Computed values

compound, symmetry, system, measured, functional, remark, result
trigonal B2NSb, P3m1, -, -, r²SCAN, -, electronic DOS g(E_F) 0.205 states/eV per atom; mean carrier speed at the Fermi energy 3.699 10⁵ m/s
Lu2CuS4, I4/mmm, -, -, GGA-PBEsol, -, formation energy -1.2 eV/atom
hexagonal ordered W0.5Mo0.5Te2, P-6m2, "uniaxial [1-100] strain of +1.6%, laterally clamped", -, rVV10, -, E_strained − E_unstrained 2.347 meV atom⁻¹; uniaxial tensile stress (negative in compression) 1.756 GPa
trigonal Pt2Pd3Ge2Sn3, P3m1, -, -, MS2, doubtful: it includes the strain energy of another functional's geometry, formation energy -0.2 eV/atom
tetragonal hafnium(IV) oxide, P42/nmc, (001)-plane biaxial strain: +3%, "unstrained HfO2 (monoclinic, P21/c): smallest direct gap = 5.61 eV (powder, 300 K, diffuse reflectance)", GGA-PBEsol, -, calculated smallest valence-to-conduction band gap at the same k-point 4.041 eV
MgZnO2, Cmmm, -, -, GGA-PBE, -, electron effective mass m* 0.28 mₑ
rhombohedral manganese monoselenide, R-3m, (11-20)-plane biaxial strain: -1%, "unstrained MnSe (NaCl type, Fm-3m): band gap = 2.5 eV", HSEsol, -, calculated band gap E_g 2.1 eV
hexagonal RbK2Mn3F9, P63/mmc, -, -, PBE+U, -, V/N 16 A^3/atom
tetragonal VAl2Ge, P4/mmm, -, -, GGA-PBEsol, -, V/N 15 A^3/atom
trigonal lithium vanadium disulfide, P-3m1, -, -, GGA-PBE, doubtful, "near-Fermi-level density of states (DOS, window half-width ≈ 0.2 eV) 0.450 states/eV per atom; mean carrier speed at the Fermi energy 2.873 10⁵ m/s"
orthorhombic disilicon dinitride oxide, Cmc21, under +4.5% shear between [001] and [100], -, PET-OMat-S (machine-learned potential), -, E_strained − E_unstrained 4.571 meV atom⁻¹; shear stress 2.677 GPa
trigonal Cd3S2Te, P3m1, -, -, GGA-PBEsol, -, V/N 28 A^3/atom
monoclinic ZrTaWSi6, P2, under uniaxial strain of +1.5% in the [010] direction, -, GGA-PBEsol, -, longest center-to-vertex distance in the W coordination polyhedron 2.806 Å; mean ε_trans -0.284 %
CoPd2As, Pnma, -, -, GGA-PBE, -, lattice parameter a 5.551 Å; lattice parameter b 7.648 Å; c-axis lattice parameter 5.485 Å
hexagonal Pt2Bi3, P63/mmc, -, -, PET-OMat-S (machine-learned potential), -, formation energy -0.2 eV/atom
CoAl, R-3m, -1% biaxial strain in the (0001) plane, -, LDA (VWN), -, "near-Fermi-level density of states (DOS, window half-width ≈ 0.2 eV) 1.007 states/eV per atom; mean carrier speed at the Fermi energy 3.355 10⁵ m/s; largest local spin magnetic moment μ_spin 0.000 μ_B"
trigonal Hf2TiS3Se3, P3m1, -, -, MACE-MPA-0+D3(BJ) (machine-learned potential), -, bulk modulus B 40 GPa
cubic RuPb2TaO6, Fm-3m, (111)-plane biaxial strain: -1%, -, PET-OMat-S (machine-learned potential), -, E_strained − E_unstrained 1.837 meV atom⁻¹; average in-plane stress (σ_xx + σ_yy)/2 (tensile > 0) -2.263 GPa
TiO2, P6222, -2% biaxial strain in the (10-10) plane, -, PET-OMat-S (machine-learned potential), -, E_strained − E_unstrained 4.413 meV atom⁻¹; average in-plane stress (σ_xx + σ_yy)/2 (tensile > 0) -1.699 GPa
hexagonal ZrMn2, P63/mmc, cell parameters taken from TiMn2, -, GGA-PBEsol, -, "near-Fermi-level density of states (DOS, window half-width ≈ 0.4 eV) 1.257 states/eV per atom"
Ba2ScTaO6, Pmm2, -3% uniaxial strain along [100], -, r²SCAN, -, E_strained − E_unstrained 12.33 meV atom⁻¹; uniaxial tensile stress (negative in compression) -9.312 GPa
SrMg3, P63/mmc, "+2.25% biaxial strain in the (0001) plane, other dimensions held", -, MACE-MPA-0 (machine-learned potential), -, E_strained − E_unstrained 3.803 meV atom⁻¹; average in-plane stress (σ_xx + σ_yy)/2 (tensile > 0) 0.858 GPa
HfRhGe, P-62m, -, -, SevenNet-0 (machine-learned potential), -, V/N 17 A^3/atom
tetragonal Ba2ZrSnO6, P4/mmm, -, "BaZr0.5Sn0.5O3 (alloy, Pm-3m): band gap = 4.2 eV (UV-vis diffuse reflectance at room temperature)", AM05, -, calculated smallest valence-to-conduction band gap at the same k-point 2.579 eV